{"compound": "NiO", "space_group": "R-3m", "method": "optB88-vdW//rev-vdW-DF2", "remark": "not checked against measurements; open d shells are described poorly without a U", "ΔEf [eV atom⁻¹]": -0.85, "measured": "formation enthalpy -239.7 kJ/mol (powder, 298 K, experimental value from Kubaschewski's thermochemical tables)"}
{"compound": "cubic NiP2", "space_group": "Pa-3", "method": "RPBE//rev-vdW-DF2", "remark": "not checked against measurements", "ΔEf (from solid Ni and black phosphorus) [eV atom⁻¹]": -0.37}